| compound | space group | case | theory | remark | result | experiment |
|---|---|---|---|---|---|---|
| CdZn4SSe4 | R3m | - | Stillinger-Weber (force field) | - | lowest zone-center optical phonon frequency (negative if imaginary) 43.68 cm-1 | - |
| Ti₂CoCu | P4/mmm | -1% uniaxial deformation along [100] | DFT (PBE) | - | calculated band gap 0.00 eV | - |
| Cr₂HF | P4̄m2 | external pressure of 1.5 GPa | DFT (PBE) | not the ground state | volume per atom 10.4 Å³ per atom | - |
| rock-salt GeTe | - | - | PET-OMat-S (machine-learned potential) | doubtful: it includes the strain energy of another functional's geometry | E_f -0.08 eV/atom | GeTe (R3m): formation enthalpy = -32.64 kJ/mol (298 K) |
| PtNiTe₂ | R3m | under biaxial strain of +1.6% in the (0001) plane | DFT (PBEsol) | - | lattice parameter a 3.931 Å; c-axis length 18.80 Å; D_calc 10.08 g/cm^3; ⟨dNN⟩ 2.545 Å; shortest Pt nearest-neighbour distance 2.590 Å; largest Pt–ligand distance in the first coordination shell 2.616 Å | - |
| marcasite-type FeSe2 | Pnnm | -1% biaxial strain in the (010) plane | DFT (PBE) | - | lattice parameter a 4.761 Å; cell length b 5.805 Å; c-axis length 3.570 Å; D_calc 7.197 g/cm^3; ⟨dNN⟩ 2.366 Å; shortest Se nearest-neighbour distance 2.366 Å | FeSe2 (Pnnm): a = 4.788, b = 5.778, c = 3.582 Å (198 K, diffraction, on the paper's own axes); unstrained FeSe2 (Pnnm): density = 7.134 g/cm³ (300 K) |
| HfSi5N8 | I-4 | - | PET-MAD-S 1.6 (machine-learned potential) | - | E_f -1.20 eV/atom | - |
| ordered NiGe₀.₅Si₀.₅ | Pmc2₁ | biaxially strained by -1.5% in the (100) plane, cell otherwise fixed | DFT (PBE) | - | density of states within about 0.2 eV of the Fermi energy 0.282 states/eV per atom; strain energy per atom 5.840 meV/atom; half-trace of the in-plane stress tensor (compression negative) -4.997 GPa | - |